Q: What does PET-MAD, on structures that it relaxed and DFT didn't give for the (110) facet of Fe2Ni5Ga (space group Fmmm) (remark: on (110), with the saddle 0.14 eV below the gas)?
A: The barrier to splitting gaseous H2O by a learned potential, which relaxed the structures is 0.00 eV.

Experiment gives Fe1.5Co1.5Si (alloy, Fm-3m) a saturation moment per atom of 1.405 μB (1.8 K, SQUID magnetometry).
Q: What does DFT-r2SCAN give for Fe3Co3Si2 (space group Pmmm)?
A: The largest atomic moment is 2.95 μB, the magnetisation is 1.47 T, the size of the spin polarisation at Fermi level is 49 % and the lead of parallel spins over the best other order is 110 meV per magnetic atom.

Task: estimate the DFT-r2SCAN result for a neutral N-site vacancy in V5Si3N (space group P6_3/mcm).
Answer: change of the net moment by a vacancy 0.00 μB

Task: estimate the DFT-HSE06 result for Zn2GeSiAs4 (space group I-4).
Answer: calculated band gap 1.42 eV

Task: estimate the DFT-r2SCAN result for Rh3BiH (space group Pm-3m).
Answer: bulk modulus 200 GPa

Task: estimate the DFT-r2SCAN result for iron(III) vanadate (space group Cc).
Answer: net magnetic moment 0.00 μB per atom

Task: estimate the DFT-r2SCAN result for monocalcium gallate (space group P2_1).
Answer: net magnetic moment 0.00 μB per atom

Task: estimate the DFT-r2SCAN result for a neutral Ca-site vacancy in CaPdIn4 (space group Cmcm) (Ca-rich).
Answer: formation energy 2.46 eV

Q: What does DFT-r2SCAN give for TiNb3C4 (space group Cmmm) (remark: 100% if the elements aren't told apart)?
A: The share of the equilibrium shape on its main form of face is 65.6 %.

Task: estimate the r2SCAN+rVV10 result for KInTe2 (space group I4/mcm).
Answer: density 4.98 g/cm³, energy above competing phases -91 meV/atom and cohesive energy 3.01 eV/atom

As measured, La2CuO4 (Cmce) has a volume of 13.63 Å³/atom (diffraction).
Task: estimate the DFT-r2SCAN result for La2CuO4 (space group Cmce).
Answer: volume 13.6 Å³ per atom

Task: estimate the DD-RSH-CAM with spin-orbit coupling result for AgZn2AlO4 (space group I-42m).
Answer: calculated excess of the least direct gap over the band gap by DD-RSH-CAM 0.59 eV

Task: estimate the DFT-r2SCAN result for Zr32SiTe31 (space group Cm).
Answer: bulk modulus 91 GPa

Task: estimate the r2SCAN+rVV10 result for the (20-25) facet of Mg2RhCu3 (space group R-3m).
Answer: work function 3.95 eV

Q: What does DFT-r2SCAN give for Zn2VO4 (space group Imma)?
A: The calculated least direct gap is 0.78 eV.

Q: What does r2SCAN+rVV10 give for CrSiSe3 (space group R-3)?
A: The volume is 22.0 Å³ per atom.